r²SCAN predicts that LuAuSn in F-43m (at 2 GPa) has an average volume per atom of 23.6 A^3/atom. In the lab, LuAuSn (F-43m) at ambient pressure shows a volume of 23.58 Å³/atom (diffraction).
r²SCAN predicts that SrAl2ZrO6 in P4/mmm (at 6 GPa) has an average volume per atom of 9.8 A^3/atom.
GGA-PBEsol gives Y3Si6N11 in P4bm (-1.5% biaxial strain in the (110) plane) an average volume per atom of 11.6 A^3/atom.
Vashishta (force field) predicts that wurtzite SiC (-1% strain applied along the [0001] axis) has an average volume per atom of 10.1 A^3/atom. In the lab, unstrained SiC (P63mc) shows a volume of 10.34 Å³/atom (diffraction).
PBEsol+D3(BJ) gives GaAlP2 in P3m1 an average volume per atom of 20.1 A^3/atom.
GGA-PBE gives Ru2Co3Cu5 in P-6m2 (biaxially strained by +2% in the (10-10) plane) an average volume per atom of 12.5 A^3/atom.
GGA-PBE gives Zn2SnGeO6 in R3 (-4.5% biaxial strain in the (0001) plane) an average volume per atom of 10.3 A^3/atom.
MACE-MPA-0 (machine-learned potential) gives Ba2HgGa2O6 in R-3m an average volume per atom of 18.0 A^3/atom.
SevenNet-l3i5 (machine-learned potential) predicts that IrPt2NiGe2 in P-4m2 has an average volume per atom of 14.9 A^3/atom.
r2SCAN+D3(BJ) gives H2S in P42nm an average volume per atom of 14.3 A^3/atom. Experimentally, H2S (P42) has a volume of 15.50 Å³/atom (diffraction).
GGA-PBEsol predicts that MgZn2O3 in P3m1 (biaxially strained by -0.75% in the (0001) plane) has an average volume per atom of 11.8 A^3/atom.
CHGNet 0.3.0 (machine-learned potential) gives CuPt-ordered In2AsSb in R3m (+1.5% biaxial strain in the (10-10) plane) an average volume per atom of 32.7 A^3/atom.
GGA-PBE gives ZrHfN2 in P-6m2 an average volume per atom of 11.9 A^3/atom.
GGA-PBE gives face-centered cubic Ni an average volume per atom of 10.9 A^3/atom. Experimentally, Ni (Fm-3m) has a volume of 10.94 Å³/atom (293 K, diffraction).
PBE+D3(BJ) gives WVS2Se2 in P3m1 an average volume per atom of 18.2 A^3/atom.
r²SCAN predicts that WMoO6 in P4/nmm (P4/nmm site ordering, fraction of unlike pairs = 33%) has an average volume per atom of 14.1 A^3/atom.